Q: What does GGA-PBEsol give for Hg4SSe2Te (space group P-4m2) (cell parameters taken from Cd4SSe2Te) (remark: without LO-TO splitting)?
A: The top zone-centre optical mode is 233 cm⁻¹.

Task: estimate the PET-MAD-S 1.6 (machine-learned potential) result for BaAu2P4 (space group Fddd) (+2% biaxial strain in the (010) plane, other dimensions held) (remark: without LO-TO splitting).
Answer: top zone-centre optical mode 439 cm⁻¹

Q: What does HISS give for GeS2 (space group I-42d) ((110)-plane biaxial strain: +1.2%) (remark: without LO-TO splitting)?
A: The top zone-centre optical mode is 427 cm⁻¹.

Q: What does PET-OMat-S (machine-learned potential) give for CdKRbS2 (space group I-4m2) (remark: without LO-TO splitting)?
A: The top zone-centre optical mode is 289 cm⁻¹.

Task: estimate the r²SCAN result for ZrBaS3 (space group Cmmm) (remark: without LO-TO splitting).
Answer: top zone-centre optical mode 382 cm⁻¹

Q: What does r²SCAN give for Z phase (CrNbN) (remark: without LO-TO splitting)?
A: The top zone-centre optical mode is 570 cm⁻¹.

Q: What does WC give for tetragonal GaAgS2 ([001] axis strained by +1.5%, remaining dimensions unchanged) (remark: without LO-TO splitting)?
A: The top zone-centre optical mode is 345 cm⁻¹.
Experiment gives unstrained GaAgS2 (I-42d) a highest zone-centre phonon of 368.3 cm⁻¹ (E(TO) mode).

Task: estimate the HSE06 result for Lu6P3TeSe2 (space group C2/m) (remark: without LO-TO splitting).
Answer: top zone-centre optical mode 343 cm⁻¹

Q: What does r²SCAN+D3(BJ) give for LaHBrI (space group P63mc) (remark: without LO-TO splitting)?
A: The top zone-centre optical mode is 938 cm⁻¹.

Task: estimate the GGA-PBEsol result for Mn3MgSe2Te2 (space group P3m1) (pressure: 8 GPa) (remark: without LO-TO splitting).
Answer: top zone-centre optical mode 334 cm⁻¹

Task: estimate the HSE06 result for Al3In5P8 (space group Cm) (cell parameters taken from In5Al3As8) (remark: without LO-TO splitting).
Answer: top zone-centre optical mode 383 cm⁻¹

Q: What does PET-OMAD-S (machine-learned potential) give for CSi9 (space group I-4) (remark: without LO-TO splitting)?
A: The top zone-centre optical mode is 684 cm⁻¹.

Q: What does MACE-MPA-0 (machine-learned potential) give for InGaAlSb3 (space group Cc) (remark: without LO-TO splitting)?
A: The top zone-centre optical mode is 288 cm⁻¹.

Task: estimate the HSE06 result for Al2Ga3BAs6 (space group P3m1) ((0001)-plane biaxial strain: +0.8%) (remark: without LO-TO splitting).
Answer: top zone-centre optical mode 653 cm⁻¹

Q: What does r²SCAN+rVV10 give for TiSn2S6 (space group C2/m) (cell parameters taken from Sn2TiSe6) (remark: without LO-TO splitting)?
A: The top zone-centre optical mode is 318 cm⁻¹.

Task: estimate the GGA-PBEsol result for Sn6SiO8 (space group F-43m) (remark: without LO-TO splitting).
Answer: top zone-centre optical mode 822 cm⁻¹

Q: What does GGA-PBEsol give for MgHg3ZnTe5 (space group R3m) (-2.4% uniaxial strain along [11-20]) (remark: without LO-TO splitting)?
A: The top zone-centre optical mode is 261 cm⁻¹.

Task: estimate the vdW-DF-C09 result for Pb2ZnSe3 (space group P-3m1) (remark: without LO-TO splitting).
Answer: top zone-centre optical mode 165 cm⁻¹

Task: estimate the HSE06 result for NaGaAs (space group C2/m) (remark: without LO-TO splitting).
Answer: top zone-centre optical mode 266 cm⁻¹

Q: What does CHGNet 0.3.0 (machine-learned potential) give for RuNaO3 (space group R-3c) (remark: without LO-TO splitting)?
A: The top zone-centre optical mode is 632 cm⁻¹.

Q: What does PET-OMat-S (machine-learned potential) give for AuCuTlRbI4 (space group C2) ([100] axis strained by +1%, remaining dimensions unchanged) (remark: without LO-TO splitting)?
A: The top zone-centre optical mode is 243 cm⁻¹.

Task: estimate the HSE06 result for CdNb2C (space group P63/mmc) (remark: without LO-TO splitting).
Answer: top zone-centre optical mode 673 cm⁻¹

Task: estimate the rev-vdW-DF2 result for γ-GaSe (space group R3m) (remark: without LO-TO splitting).
Answer: top zone-centre optical mode 297 cm⁻¹
Experiment gives it a highest zone-centre phonon of 307.4 cm⁻¹ (γ, single crystal, 298 K, A1 mode, Raman scattering).

Task: estimate the PET-OMAD-S (machine-learned potential) result for InGa3Al2P6 (space group Pmm2) (remark: without LO-TO splitting).
Answer: top zone-centre optical mode 437 cm⁻¹